crystal & symmetry & case & theory & remark & result & expt. \\
\hline
CsAs4O6I & P6/mmm & at 600 K & r2SCAN+rVV10 & - & 50% thermal conductivity accumulation frequency 104 cm^-1; 90% thermal conductivity accumulation frequency 220 cm^-1 & - \\
MgLi$_2$Br$_4$ & Cmmm & - & r²SCAN & - & Li RMS displacement per axis at 298 K 0.192 Å; Mg RMS displacement per axis at 298 K 0.129 Å; Br RMS displacement per axis at 298 K 0.127 Å & - \\
YRaLiS$_3$ & Cmcm & at 300 K & r²SCAN & - & median mean free path (MFP) of heat-conducting phonons 17 nm; median phonon group velocity (heat-carrying modes) 2.3 km/s; median relaxation time τ of the heat carriers 12 ps & - \\
Al$_2$MgTe$_2$Se$_2$ & P1 & - & r2SCAN+rVV10 & - & rms vibrational amplitude of Mg in the a direction at 298 K 0.122 Å; rms displacement of Mg along the b axis at 298 K 0.122 Å; r.m.s. amplitude of thermal vibration of Mg along the c-axis at T = 298 K 0.132 Å; rms vibrational amplitude of Al in the a direction at 298 K 0.114 Å; rms displacement of Al along the b axis at 298 K 0.113 Å; r.m.s. amplitude of thermal vibration of Al along the c-axis at T = 298 K 0.109 Å & - \\
B$_4$C & Cm & - & r²SCAN & - & axial thermal expansivity (1/a)(da/dT) at 300 K 2.5 ppm/°C; thermal expansion coefficient along the b axis at 300 K 2.3 ppm/°C; α$_c$(300 K) 2.2 ppm/°C & B4C (R-3m): linear thermal expansion coefficient 4.5 10⁻⁶/K (average); B4C (rhombohedral boron carbide, R-3m): linear thermal expansion coefficient 6 10⁻⁶/K (ceramic, 298 to 1273 K, dilatometry) \\
Bi2 Cl1 Er1 O4 & P4/mmm, No. 123 & conduction-band electrons & r2SCAN + spin-orbit coupling & - & thermoelectric power at 300 K and a carrier density of 1e+18 cm⁻³ -346 μV K⁻¹; thermoelectric power at 300 K and a carrier density of 1e+19 cm⁻³ -163 μV K⁻¹; thermoelectric power at 300 K and a carrier density of 1e+20 cm⁻³ -46 μV K⁻¹ & - \\
CdIn4As4S & R3m & - & r2SCAN+rVV10 & - & enthalpy of formation -0.43 eV per atom & - \\
Ag4ZrSe4 & I-42m & - & r2SCAN and r2SCAN+rVV10 & - & high-frequency dielectric constant ε$_∞$ 6.95; ionic dielectric constant 1.64; RI 2.64; birefringence 0.044; sub-bandgap reflectance 0.202; electronic polarizability 36.5 Å³ per formula unit & - \\
ScAgP$_2$Se$_6$ & P-31c & - & r2SCAN+rVV10 & - & r.m.s. amplitude of thermal vibration of Se along the c-axis at T = 298 K 0.133 Å; r.m.s. amplitude of thermal vibration of Se transverse to the c-axis at T = 298 K 0.116 Å & - \\
TaNb$_3$P$_6$O$_{24}$ & R3 & - & r²SCAN & has imaginary modes & maximum imaginary frequency in the phonon spectrum (given as negative) -101 cm^-1 & - \\
Sn$_7$TiO$_{16}$ & Immm & mobile holes (h⁺) & HSE06 + spin-orbit coupling & - & thermoelectric power at 600 K and a carrier density of 1e+18 cm⁻³ 640 μV K⁻¹; thermoelectric power at 600 K and a carrier density of 1e+19 cm⁻³ 442 μV K⁻¹; thermoelectric power at 600 K and a carrier density of 1e+20 cm⁻³ 249 μV K⁻¹; thermoelectric power at 600 K and a carrier density of 1e+21 cm⁻³ 87 μV K⁻¹ & - \\
Pd3P2Se6S2 & P-3m1 & at 600 K & r2SCAN+rVV10 & - & wavenumber below which modes carry 50% of the heat in a polycrystal with 100 nm grains 29 cm^-1; wavenumber below which modes carry 90% of the heat in a polycrystal with 100 nm grains 96 cm^-1 & - \\
Ca$_3$SeO$_6$ & R-3 & - & HSE & - & high-frequency dielectric constant ε$_∞$ 3.18; RI 1.78; birefringence 0.026; sub-bandgap reflectance 0.079; electronic polarizability 13.2 Å³ per formula unit & - \\
TaSr$_2$N$_3$ & Cmc2$_1$ & - & r²SCAN & - & refractive index for light polarized along the a axis 2.210; n$_b$ 2.198; n (E ∥ c) 2.216 & - \\
SrCuSb & P63/mmc & - & r2SCAN+rVV10 & - & rate of change of the top mode's frequency with pressure 5.8 cm-1/GPa; −∂ln ν/∂ln V for the topmost phonon mode 1.65; lowest Grüneisen parameter among modes from 50 cm-1 upward -0.5; K 53 GPa & - \\
orthorhombic Sb$_2$Se$_3$ & - & - & r2SCAN and r2SCAN+rVV10 & - & maximum polar-mode LO frequency ω$_{LO}$ 233 cm^-1 & - \\